Simulation summary

PBEsol run on Mg6SSe2Te3 in Pm, +2.4% biaxial strain in the (100) plane finished: static dielectric constant ε_0 = 8.1
r²SCAN run on MgRh₂NiC in No. 123, (110) plane strained biaxially by -0.8% finished: atomic volume = 12.2 A^3/atom
PBEsol run on Ti₂PdAl₈ in No. 123 finished: elastic modulus C33 = 168.4 GPa, elastic modulus C44 = 71.09 GPa, ν (Hill average) = 0.284, polycrystalline longitudinal sound velocity = 6.916 km/s, transverse acoustic velocity v_T in polycrystalline form = 3.801 km/s, θ_D from the mean sound velocity = 501.9 K
r²SCAN run on CdPbTeO₆ in No. 149 finished: electron effective mass m* = 0.22 m_e
PET-OMat-S (machine-learned potential) run on kesterite Cu₂CdGeS₄ in No. 82 finished: bulk modulus B = 67 GPa
SCAN run on Si₃C in No. 156, under an applied pressure of 15 GPa finished: calculated bandgap = 0.00 eV
SevenNet-l3i5 (machine-learned potential) run on InAsS₃Se in No. 1 finished: shear modulus (VRH average) = 7.76 GPa, Young's modulus (Voigt–Reuss–Hill average) = 19.22 GPa, ν (Hill average) = 0.238, polycrystalline longitudinal sound velocity = 2.539 km/s, transverse acoustic velocity v_T in polycrystalline form = 1.489 km/s, θ_D from the mean sound velocity = 160.3 K
r²SCAN run on LiZn₂InO₄ in No. 121 finished: atomic volume = 12.3 A^3/atom
HSE06 run on Cs₂GeCl₅Br in No. 107, uniaxial [110] strain of -0.8% finished: minimum optical phonon frequency ω_min at the Γ point (imaginary modes negative) = 39.53 1/cm
PBEsol run on rutile IrO₂, uniaxial [001] strain of -3% finished: bulk resistivity at room temperature = 8.4 μΩ·cm [measured: unstrained IrO2 (rutile, P42/mnm): resistivity = 49 μΩ cm (300 K)]
PET-OMAD-S (machine-learned potential) run on GaBP₂ in No. 156 (remark: without LO-TO splitting) finished: top zone-centre optical mode = 698 1/cm
r²SCAN run on Pb3Sn2S3Se2 in R3m, at 1 GPa finished: atomic volume = 26.4 A^3/atom
LDA run on ferroelectric LiTaO3 in R3c finished: calculated minimum direct energy gap = 3.810 eV [measured: smallest direct gap = 4.9 eV (298 K)]
r²SCAN run on Cs2AuScH6 in Cm finished: harmonic average of the effective mass of holes over crystal directions = 2.640 m_e
r²SCAN run on Sn₆STe₅ in No. 164, under an applied pressure of 1 GPa finished: atomic volume = 30.3 A^3/atom
r²SCAN run on Mg₂AlBiO₆ in No. 146 finished: minimum optical phonon frequency ω_min at the Γ point (imaginary modes negative) = 200.0 1/cm, relative permittivity ε_r (electronic contribution, averaged over directions) = 4.239, directionally averaged long-wavelength refractive index = 2.059, birefringence (n_e − n_o) = 0.022
HSE06 run on AgAuSn₈ in No. 21, (100) plane strained biaxially by +2% (remark: doubtful) finished: density of electronic states g(E) within roughly 0.2 eV on either side of the Fermi level = 0.403 states/eV per atom, strain energy = 5.032 meV atom⁻¹
r²SCAN run on CoRh₂Pt in No. 119, keeping the RuRh₂Pt lattice finished: calculated bandgap = 0.00 eV
BEEF-vdW run on Co₃CdN in No. 221 finished: net magnetic moment μ = 0.68 μ_B/atom
rVV10 run on ordered GaSe₀.₅S₀.₅ in No. 160, uniaxial [11̄00] strain of -1% (remark: without LO-TO splitting) finished: top zone-centre optical mode = 326 1/cm [measured: unstrained GaSe0.5S0.5 (alloy, layered hexagonal, P63/mmc): highest zone-centre phonon = 340 cm⁻¹ (Raman spectroscopy)]
r²SCAN run on AuSnSb₂ in No. 65 (remark: without LO-TO splitting) finished: top zone-centre optical mode = 130 1/cm
HSE06 run on Nb₁₀MnRe in No. 139 finished: atomic volume = 16.9 A^3/atom
rSCAN run on SrAuAl₃ in No. 107 (remark: doubtful: it includes the strain energy of another functional's geometry) finished: E_f = -0.55 eV/atom
PET-OMat-S (machine-learned potential) run on InGa4As2Sb3 in R3m finished: atomic volume = 28.7 A^3/atom
r²SCAN run on CsTlTiCl5Br in Imm2 (remark: doubtful) finished: electron effective mass m* = 2.65 m_e
r²SCAN run on RbKAu₂SeS in No. 38 finished: electron effective mass m* = 0.41 m_e
r2SCAN+rVV10 run on Zr₃S₄Te₂ in No. 164, (0001) plane strained biaxially by -0.5% finished: unit-cell edge length a = 3.749 Å, length of lattice vector c = 18.70 Å, mass density = 4.793 g cm⁻³, nearest-neighbor distance averaged over all atoms = 2.636 Å, shortest Te–neighbor distance in the first coordination shell = 2.903 Å, largest Te–ligand distance in the first coordination shell = 2.903 Å
LDA run on Al₅N₃O₃ in No. 25 finished: calculated minimum direct energy gap = 3.544 eV
PET-OMAD-S (machine-learned potential) run on ScYN₂ in No. 59 finished: shear modulus (VRH average) = 134.8 GPa, Young's modulus (Voigt–Reuss–Hill average) = 321.9 GPa, ν (Hill average) = 0.194, polycrystalline longitudinal sound velocity = 8.202 km/s, transverse acoustic velocity v_T in polycrystalline form = 5.055 km/s, θ_D from the mean sound velocity = 711.0 K
PET-OMat-S (machine-learned potential) run on WAlO₄ in No. 65, uniaxial [001] strain of -1.5% (remark: doubtful: it relaxed to a cell whose proportions differ from the given one's by over 8%) finished: strain energy = 1.409 meV atom⁻¹, σ_uniaxial (tensile > 0) = -2.835 GPa
HSE06 run on Na₃MoO₃F₃ in No. 146, (0001) plane strained biaxially by -1.5% finished: calculated bandgap = 5.61 eV
r²SCAN run on AlN in F-43m finished: atomic volume = 10.4 A^3/atom [measured: AlN (P63mc): volume = 10.43 Å³/atom (diffraction)]